Compound  Space group  System  Method  Remark  Result  expt.
B5AsSb4  R3m  -  DFT (PBEsol)  -  hole mass (harmonic mean over directions) 0.214 m_e  -
PbHg4S5  Imm2, No. 44  -1% isotropic strain within the (100) plane  PBE+D3  -  hole mass (harmonic mean over directions) 1.734 m_e  -
InAu7O4  C2/m  -  TPSS  -  volume 18.6 Å³ per atom  -
C14 Laves phase TiFe2  P63/mmc  -  DFT (PBEsol)  -  energy of formation -0.32 eV per atom  formation enthalpy -87.4 kJ/mol
PbFCl  P63/mmc, No. 194  -  PET-MAD-S 1.6 (machine-learned potential)  -  volume 21.2 Å³ per atom  PbFCl (P4/nmm): volume 20.40 Å³/atom (diffraction)
ordered Cd0.5Hg0.5S0.75Se0.25  P3m1, No. 156  -  MACE-MPA-0 (machine-learned potential)  -  energy of formation -0.40 eV per atom  -
Cr2As  P4/nmm, No. 129  +1% isotropic strain within the (001) plane  DFT (PBE)  doubtful  density of states within about 0.4 eV of the Fermi level 0.946 states/eV per atom; largest spin moment on one atom 1.428 μB  unstrained Cr2As (P4/nmm): ordered moment 1.2 μB (for Cr, 77 K, Cr II site)
cubic BaTiO3  Pm-3m  -  DFT (PBEsol)  -  computed band gap 1.82 eV  band gap 3.41 eV (thermal gap from high-temperature equilibrium conductivity (above 600 C), conductivity minimum vs PO2)
GaYN2  Cm, No. 8  -  DFT (PBE)  -  density 5.404 g/cm³; mean distance to the nearest neighbour 2.033 Å; lattice constant a 11.87 Å; lattice constant b 3.473 Å; lattice constant c 5.777 Å; β of the conventional cell 105.6 °  -
MgZn2O3  Imm2  -  DFT (PBEsol)  -  static permittivity 8.2  -
MgZnO2  P3m1  at 4 GPa  DFT (PBEsol)  -  lowest optical phonon at the zone centre (negative if imaginary) 130.2 cm⁻¹; mean electronic relative permittivity 3.761  -
ordered AlP0.5As0.5  P3m1, No. 156  +1.2% isotropic strain within the (0001) plane  DFT (PBE)  -  volume 22.6 Å³ per atom  -
Cs2CdSe2O6  R-3m, No. 166  -  MACE-MPA-0 (machine-learned potential)  -  energy of formation -1.42 eV per atom  -
La2InAl2Sb  Imm2  -2% biaxial strain in the (001) plane  DFT (PBEsol)  -  energy relative to the unstrained cell 7.205 meV/atom; mean in-plane stress, positive in tension -2.217 GPa  -
Tl4O3  -  sheet, -1% biaxial strain in its plane  DFT-LDA  -  ionization potential 4.75 eV  -
PdTe2  P-3m1, No. 164  +2.25% shear, axes [1-100] and [0001]  DFT (PBEsol)  without LO-TO splitting  top optical phonon 186 cm⁻¹  -
ordered InGa0.5Al0.5O3  P-6m2, No. 187  [0001] axis strained uniaxially by -1.6%  DFT-LDA  -  mean electron mass 0.22 electron masses  -
KGaO2  P4/mmm, No. 123  -  DFT-LDA  doubtful: it includes the strain energy of another functional's geometry  energy of formation -1.67 eV per atom  -
WMoCSi  Pmm2, No. 25  +1% biaxial strain in (100), no Poisson relaxation  DFT (PBE)  -  density of states within about 0.2 eV of the Fermi level 0.497 states/eV per atom; mean Fermi velocity 3.638 10⁵ m/s; energy relative to the unstrained cell 3.243 meV/atom; mean in-plane stress, positive in tension 4.590 GPa  -
Si7Ge3Sn4  Imm2, No. 44  [010] axis strained uniaxially by +1.5%  DFT (r2SCAN)  -  longest distance from Ge to its first shell of neighbours 2.605 Å; mean transverse strain -0.345 %  -
LaB6  Pm-3m  at 7.5 GPa  DFT (PBEsol)  without LO-TO splitting  top optical phonon 1364 cm⁻¹  LaB6 (Pm-3m) at ambient pressure: highest zone-centre phonon 1256 cm⁻¹ (single crystal, A1g mode, highest of the Raman-active modes, Raman scattering)
Ti2Ag  I4/mmm, No. 139  -  DFT (r2SCAN)  without LO-TO splitting  top optical phonon 297 cm⁻¹  -
GeSnO3  Pm-3m  -  PET-OMat-S (machine-learned potential)  without LO-TO splitting  top optical phonon 714 cm⁻¹  -
MgCdTe2  R3m  +1.5% biaxial strain in the (0001) plane  GLLB-SC  -  computed smallest direct gap 2.211 eV  -
VCl3  -  sheet, using the CrCl3 cell parameters  DFT (PBE)  -  density of states within about 0.2 eV of the Fermi level 1.085 states/eV per atom; spin polarisation near the Fermi level 100 %; largest spin moment on one atom 1.876 μB  -
Ba2ZrTiTe6  P-3m1  -  DFT (PBEsol)  -  energy of formation -1.13 eV per atom  -
wurtzite InN  P63mc  -  PBE0  -  computed smallest direct gap 1.393 eV  band gap 0.69 eV (wurtzite, 0 K)
YScInN3  P3m1  +2.4% shear strain between [11-20] and [0001]  PET-OMat-S (machine-learned potential)  -  lowest optical phonon at the zone centre (negative if imaginary) 93.23 cm⁻¹  -
ZnMn2O4  Imma, No. 74  -0.5% isotropic strain within the (001) plane  DFT (PBE)  -  longest distance from O to its first shell of neighbours 2.211 Å  -
KLiMn3S6  C2, No. 5  pressurized to 12 GPa  DFT (PBEsol)  doubtful  volume 14.4 Å³ per atom  -
baddeleyite-type HfO2  -  -1% isotropic strain within the (001) plane  PW91  -  energy relative to the unstrained cell 2.756 meV/atom; mean in-plane stress, positive in tension -3.781 GPa  -
chalcopyrite MgSiN2  I-42d, No. 122  +0.75% isotropic strain within the (001) plane  MACE-MPA-0 (machine-learned potential)  -  volume 10.8 Å³ per atom  -